DFT results

At the HSE06 level, In2MnZnF6 in Fm-3m, #225 (+2% equibiaxial strain in (110)) (remark: without LO-TO splitting) shows a top optical phonon of 450 cm⁻¹.
According to PET-OMAD-S (machine-learned potential), magnesium iron hexahydride (Mg2FeH6) in Fm-3m, #225 has a bulk modulus of 77 GPa. Measurements on it find a bulk modulus of 75.4 GPa (powder, high-pressure synchrotron X-ray diffraction).
According to LDA, Sr2MnO4 in I4/mmm (remark: not the ground state) has a density of states within about 0.2 eV of the Fermi level of 0.235 states/eV per atom, a spin polarisation near the Fermi level of 94.56 % and a largest spin moment on one atom of 2.544 μB. Measurements on Sr2MnO4 (I4/mmm) find an ordered moment of 2.42 μB (K2NiF4 type, for Mn, along c, neutron diffraction).
According to GAM, V2Al in Cmcm (+2% biaxial strain in the (010) plane) has a density of states within about 0.2 eV of the Fermi level of 1.037 states/eV per atom, an energy relative to the unstrained cell of 5.449 meV/atom and a mean in-plane stress, positive in tension of 3.161 GPa.
According to r2SCAN, Hf2FePd9 in P-3m1 (remark: not the ground state) has an energy of formation of -0.65 eV per atom.
According to LDA, Ta3W5 in Im-3m, #229 has a volume of 15.9 Å³ per atom.
At the mBEEF level, LuAlTa2O8 in Cmmm, #65 shows a hole mass (harmonic mean over directions) of 2.807 m_e.
According to PBEsol, TiNbSb in I4/mmm, #139 has a volume of 19.0 Å³ per atom.
According to HSE06, La2Rh in R-3m, #166 ((0001)-plane biaxial strain: -2.4%, cell clamped out of plane) has a calculated band gap of 0.00 eV.
According to WC, BaSrAg2Te2F2 in P4mm has a calculated smallest direct gap of 1.272 eV.
At the r²SCAN+D3(BJ) level, HfZrTiS6 in P3m1, #156 shows a volume of 21.4 Å³ per atom.
According to LDA, ScRhCuSi in F-43m, #216 (same cell size and shape as ScRhCuAl) has a density of states within about 0.2 eV of the Fermi level of 0.535 states/eV per atom and a mean Fermi velocity of 4.310 10⁵ m/s.
At the PET-MAD-S 1.6 (machine-learned potential) level, RbLiGeF6 in P312, #149 shows a shear modulus (Hill average) of 15.08 GPa, a Young's modulus (Hill average) of 38.97 GPa, an elastic constant C11 of 53.34 GPa, an elastic constant C12 of 20.63 GPa, an elastic constant C13 of 19.45 GPa and an elastic constant C33 of 55.55 GPa.
According to r2SCAN, Sr4NiPtCu2P4 in Imm2, #44 has a highest zone-centre vibration of the computed cell of 320.2 cm⁻¹ and an energy of mixing from Sr2NiCuP2 and Sr2PtCuP2 in the P-6m2 structure of -6.434 meV/atom.
According to SevenNet-0 (machine-learned potential), CsNaCrCl6 in P312, #149 has a lowest optical phonon at the zone centre (negative if imaginary) of 32.04 cm⁻¹.
According to optB88-vdW, Zr2Ti3Ir in R-3m, #166 (remark: doubtful: it includes the strain energy of another functional's geometry) has an energy of formation of -0.48 eV per atom.